First-principles data

formula	space group	system	theory	remark	result	experimental value
SrZn$_{3}$S$_{4}$	No. 123	-	AK13	doubtful	one-third of the trace of the high-frequency dielectric tensor 7.032; n$_{∞}$ (orientational average) 2.652	-
Hf2P2TeSe	Imm2	-	BEEF-vdW	-	wavenumber of the lowest-lying optical phonon at the Brillouin zone centre (negative if imaginary) 98.29 cm⁻¹	-
B3 magnesium telluride	-	uniaxial [110] strain of +1%	AM05	-	total energy per atom referenced to zero strain 0.974 meV atom⁻¹; uniaxial tensile stress (negative in compression) 0.352 GPa	-
HfSi$_{2}$C$_{3}$	No. 156	-	RPA@r²SCAN	-	E$_{form}$ -0.1 eV atom⁻¹	-
epsilon-indium sulfide	-	under 4 GPa	r2SCAN meta-GGA	-	mean atomic volume 21 Å³ per atom	In2S3 (R-3c) at ambient pressure: volume = 21.83 Å³/atom (diffraction)
BaZrN2	P4/nmm	at 16 GPa	GGA-PBEsol	-	wavenumber of the lowest-lying optical phonon at the Brillouin zone centre (negative if imaginary) 82.21 cm⁻¹	-
Ag2PbSiS2Se2	Fmm2	-	GGA-PBEsol	-	mean atomic volume 24 Å³ per atom	-
In3AlP3Sb	Pmm2	+3% biaxial strain in the (100) plane, other dimensions held	HSE06 hybrid DFT	without LO-TO splitting	highest phonon wavenumber at q = 0 (without LO–TO splitting) 352 cm⁻¹	-
BaWF6	P312	-	GGA-PBEsol	-	E$_{form}$ -2.8 eV atom⁻¹	-
MgPb3Sn2Te6	C2/m	-	DFT-LDA	doubtful: it includes the strain energy of another functional's geometry	E$_{form}$ -0.4 eV atom⁻¹	-
LiSn$_{2}$Br$_{5}$	No. 2	constrained to the LiSn$_{2}$Cl$_{5}$ lattice	HSE06 hybrid DFT	without LO-TO splitting	highest phonon wavenumber at q = 0 (without LO–TO splitting) 298 cm⁻¹	-
cesium hexafluoroosmate(V)	No. 148	-	GGA-PBEsol	doubtful	conduction-band effective mass 5.73 m₀	-
LaCuAl$_{6}$	No. 123	-	DFT-LDA	-	E$_{form}$ -0.3 eV atom⁻¹	-
SrCuBiSe$_{3}$	No. 11	-	GGA-PBEsol	-	Hill-averaged shear modulus G$_{H}$ 23.38 GPa; Young's modulus (Voigt–Reuss–Hill average) 59.95 GPa; Voigt-Reuss-Hill Poisson ratio ν$_{VRH}$ 0.282; polycrystalline P-wave velocity 3.459 km s⁻¹; shear sound speed (polycrystalline) 1.905 km s⁻¹	-
Mg$_{5}$SSe$_{4}$	No. 139	-	PET-OMat-S (machine-learned potential)	-	mean atomic volume 20 Å³ per atom	-
BiGa$_{2}$Al$_{3}$As$_{6}$	No. 156	-	r2SCAN meta-GGA	-	E$_{form}$ -0.4 eV atom⁻¹	-
orthorhombic copper germanium selenide	-	(010) plane strained biaxially by +1%, remaining dimensions unchanged	TM	-	DOS within ~0.2 eV of E$_{F}$ 0.153 states/eV per atom	-
ZrRhNiIn	No. 216	-	r²SCAN+rVV10	-	E$_{form}$ -0.6 eV atom⁻¹	-
Rh$_{2}$PdZn$_{3}$	No. 123	+0.5% (100) biaxial strain	PBEsol+DMFT	-	largest screened d-shell local moment in the paramagnetic phase 0.072 μ_B; highest instantaneous on-site magnetic moment of the d electrons 1.043 μ_B; mass enhancement m*/m 1.131	-
Ti$_{2}$AlN	No. 12	-	GGA-PBEsol	-	mean atomic volume 13 Å³ per atom	-
Li$_{2}$MgIr$_{3}$Ni$_{3}$Ga$_{3}$	No. 44	-	AM05	doubtful: it includes the strain energy of another functional's geometry	E$_{form}$ -0.4 eV atom⁻¹	-
2H-gallium phosphide	-	+0.5% (11$\bar{2}$0) biaxial strain	GGA-PBEsol	-	mean atomic volume 20 Å³ per atom	unstrained GaP (F-43m): volume = 20.24 Å³/atom (diffraction)
In2AlBN4	I-4	-1% uniaxial strain along [110]	PBEsol+D3(BJ)	-	mean atomic volume 11 Å³ per atom	-
TiRhPtAu	No. 47	-	MS-B86bl	-	mean Fermi speed 3.115 10⁵ m/s	-